BLYP predicts that rhombohedral PtBaGe₂ (R3̄m, No. 166) has a volume of 25.9 Å3/atom. DFT-PBEsol predicts that monoclinic calcium selenite (CaSeO₃) (P2₁/c, No. 14) (under biaxial strain of -1.5% in the (010) plane) has a volume of 13.7 Å3/atom. DFT (LDA) predicts that hexagonal AlInMo₄C₂ (P6̄m2, No. 187) has a volume of 13.5 Å3/atom. HSE12s gives orthorhombic FeMn₅ (Cmmm, No. 65) a volume of 18.2 Å3/atom. SevenNet-0 (machine-learned potential) predicts that orthorhombic CdNa₂GeSe₂Te₂ (Fmm2, No. 42) has a volume of 33.3 Å3/atom. DFT-r2SCAN gives cubic Pd₅La (F4̄3m, No. 216) a volume of 18.0 Å3/atom. When Pd5La (P6/mmm) is measured, the volume is 17.97 Å³/atom (diffraction). PET-OMat-S (machine-learned potential) gives hexagonal zinc telluride (ZnTe) (P6₃mc, No. 186) a volume of 29.6 Å3/atom. Measurements on ZnTe (F-43m) find a volume of 28.22 Å³/atom (diffraction). DFT-r2SCAN gives monoclinic In₂Ag₂Cu₄Au (C2/m, No. 12) a volume of 15.6 Å3/atom. PET-OMat-S (machine-learned potential) gives Pd10SeS7 (P1) (+1% uniaxial strain along [010]) a volume of 17.3 Å3/atom. PET-OMat-S (machine-learned potential) predicts that trigonal Hg₅CdS₂Te₄ (P3m1, No. 156) has a volume of 33.4 Å3/atom. DFT-PBEsol gives tetragonal SnMnAg₂S₄ (I4̄, No. 82) a volume of 22.5 Å3/atom. DFT-HSE06 gives cubic CoRb₃H₆ (Fm3̄m, No. 225) a volume of 15.6 Å3/atom. optB88-vdW gives CSe2 (Pa-3) a volume of 29.7 Å3/atom. DFT-PBEsol gives rhombohedral In₈As₇Sb (R3, No. 146) a volume of 26.3 Å3/atom. SOGGA gives tetragonal NiCa₃N₂O (P4/mmm, No. 123) (remark: not the ground state) a volume of 14.4 Å3/atom. MACE-MPA-0 (machine-learned potential) gives orthorhombic PdTiSi (Pnma, No. 62) a volume of 14.9 Å3/atom.